{"formula": "C6H4BrNO", "sg": "P21", "case": "at a pressure of 3 GPa", "xc": "rVV10", "cell volume per atom [Å³/atom]": 10.0, "experiment": "C6H4BrNO (P21) at ambient pressure: volume = 11.84 Å³/atom (100 K, diffraction)"}
{"formula": "Ti5WCo4", "sg": "P4/mmm", "case": "at 4 GPa", "xc": "r2SCAN", "cell volume per atom [Å³/atom]": 13.2}
{"formula": "FeRuZrGe", "sg": "F-43m", "xc": "MACE-MPA-0 (machine-learned potential)", "cell volume per atom [Å³/atom]": 14.8}
{"formula": "Ba3As2P", "sg": "P-62m", "xc": "AM05", "cell volume per atom [Å³/atom]": 34.2}
{"formula": "PdHf2S6", "sg": "P-1", "xc": "HSE06+D3", "cell volume per atom [Å³/atom]": 21.0}
{"formula": "Ti5S2Se4Te4", "sg": "P3m1", "xc": "rev-vdW-DF2", "cell volume per atom [Å³/atom]": 23.1}
{"formula": "D03 AlCu3", "case": "uniaxial strain ε = +1% along [111]", "xc": "r2SCAN", "cell volume per atom [Å³/atom]": 12.2}
{"formula": "RhMnZr2", "sg": "P4/mmm", "case": "P4/mmm atomic arrangement with 33% mixed pairs", "xc": "r2SCAN", "cell volume per atom [Å³/atom]": 16.8}
{"formula": "CuAuK2Se2", "sg": "C2/m", "xc": "r2SCAN", "cell volume per atom [Å³/atom]": 31.2}
{"formula": "ZnGaInO4", "sg": "R3m", "case": "+1.5% equibiaxial strain in (11-20)", "xc": "GAM", "cell volume per atom [Å³/atom]": 12.6}
{"formula": "Rh2AgGe", "sg": "P4/mmm", "case": "P4/mmm order with 33% unlike pairs", "xc": "SevenNet-l3i5 (machine-learned potential)", "cell volume per atom [Å³/atom]": 15.2}
{"formula": "Ag6CaSi2", "sg": "P4/mmm", "xc": "PBEsol", "cell volume per atom [Å³/atom]": 17.8}
{"formula": "Ga2ZnMgSc4", "sg": "P4/mmm", "xc": "r2SCAN", "cell volume per atom [Å³/atom]": 19.4}
{"formula": "Pb7Sn7Si2", "sg": "P3m1", "xc": "PBEsol", "cell volume per atom [Å³/atom]": 35.3}
{"formula": "AuMgCa2N", "sg": "P4/mmm", "xc": "r2SCAN+SOC", "cell volume per atom [Å³/atom]": 19.7}
{"formula": "TiVO4", "sg": "I41md", "case": "-1% uniaxial strain along [100]", "xc": "r2SCAN", "cell volume per atom [Å³/atom]": 10.1}
{"formula": "InGaAl2Sb4", "sg": "R3m", "xc": "PBEsol", "cell volume per atom [Å³/atom]": 30.4}
{"formula": "Au3SbO6", "sg": "Cmmm", "xc": "PBEsol", "cell volume per atom [Å³/atom]": 13.4}
{"formula": "GaHg2NaSe3S", "sg": "Cm", "xc": "PBEsol", "cell volume per atom [Å³/atom]": 26.7}
{"formula": "Sn4NbS6Se4", "sg": "P3m1", "xc": "BEEF-vdW", "cell volume per atom [Å³/atom]": 26.1}
{"formula": "AlZr6Mg", "sg": "Cmmm", "case": "chemically ordered, P4/mmm", "xc": "PBEsol", "cell volume per atom [Å³/atom]": 20.9}
{"formula": "Ni2In", "sg": "Pnma", "case": "+0.5% uniaxial strain along [001]", "xc": "r2SCAN", "cell volume per atom [Å³/atom]": 13.6, "experiment": "unstrained Ni2In (P63/mmc): volume = 12.97 Å³/atom (diffraction)"}
{"formula": "TlCs4Sb3", "sg": "Pmm2", "xc": "PBEsol", "cell volume per atom [Å³/atom]": 46.6}
{"formula": "MgZrPt4Ga2", "sg": "Amm2", "case": "+2% biaxial strain in the (001) plane", "xc": "r2SCAN", "cell volume per atom [Å³/atom]": 16.7}
{"formula": "MoV2Ge", "sg": "Ama2", "xc": "r2SCAN", "cell volume per atom [Å³/atom]": 13.9}
{"formula": "Ir4ScMg", "sg": "F-43m", "case": "uniaxial strain ε = +0.5% along [111]", "xc": "PBEsol", "cell volume per atom [Å³/atom]": 16.3}
{"formula": "Sn2InCuO6", "sg": "R3", "xc": "MACE-MPA-0 (machine-learned potential)", "cell volume per atom [Å³/atom]": 12.8}
{"formula": "ZnRu3Zr8", "sg": "P4/mmm", "xc": "HSE06", "cell volume per atom [Å³/atom]": 19.4}
{"formula": "SnGe5", "sg": "P21/m", "case": "+0.5% biaxial strain in the (001) plane", "xc": "GFN1-xTB (tight binding)", "cell volume per atom [Å³/atom]": 25.7}
{"formula": "Cr3In", "sg": "Pm-3n", "xc": "WC", "cell volume per atom [Å³/atom]": 13.3}
{"formula": "CdCa", "sg": "Pnma", "xc": "HISS", "cell volume per atom [Å³/atom]": 31.0}
{"formula": "Co4FeCr3", "sg": "I4/mmm", "xc": "MACE-MPA-0 (machine-learned potential)", "cell volume per atom [Å³/atom]": 10.9}